DFT results

compound, symmetry, system, method, remark, volume [Å³/atom], measured
HfRhIn5, "P4/mmm, No. 123", -, HSE06, -, 21.5, -
CuAuAgIn, "I-4m2, No. 119", under an applied pressure of 6 GPa, LDA, -, 15.4, -
TiTe2 (titanium ditelluride), "P6_3mc, No. 186", -, r2SCAN+rVV10, -, 28.0, TiTe2 (P-3m1): volume = 26.76 Å³/atom (diffraction)
Mn2RuZnC, "P4/mmm, No. 123", -, vdW-DF2, not the ground state; doubtful, 13.2, -
cadmium tin phosphide chalcopyrite, -, -1.5% biaxial strain parallel to (001), SevenNet-l3i5 (machine-learned potential), -, 25.9, -
NbRu5Ge4, "P4/mmm, No. 123", -, HSE06, -, 13.8, -
ZrMo2O8 (zirconium molybdate), "P-3m1, No. 164", -, HSE06+D3(BJ), -, 15.4, ZrMo2O8 (C2/c): volume = 13.00 Å³/atom (diffraction)
Sr2CuSb, "Fm-3m, No. 225", -, WC, -, 28.9, -
Hf6Ga2B, "P4/mmm, No. 123", -, MACE-MPA-0 (machine-learned potential), -, 19.0, -
Li4Si2S5O, "Cm, No. 8", -, HSE06, -, 18.0, -
HfTiZr4Ga4, "P4/m, No. 83", -, PBEsol, -, 18.8, -
Hf2Pb2C, R-3m, -, HSE06, -, 21.6, -
Hf6Sn2As, "P-62m, No. 189", -, PET-MAD-S 1.6 (machine-learned potential), -, 21.0, -
Pt6In8Si, "R-3, No. 148", -, r2SCAN+rVV10, -, 19.3, -
Ge2Sb2Se5, "Cm, No. 8", -, r2SCAN, -, 26.7, -
CsRbTeSe, "P3m1, No. 156", -, PBEsol, -, 43.0, -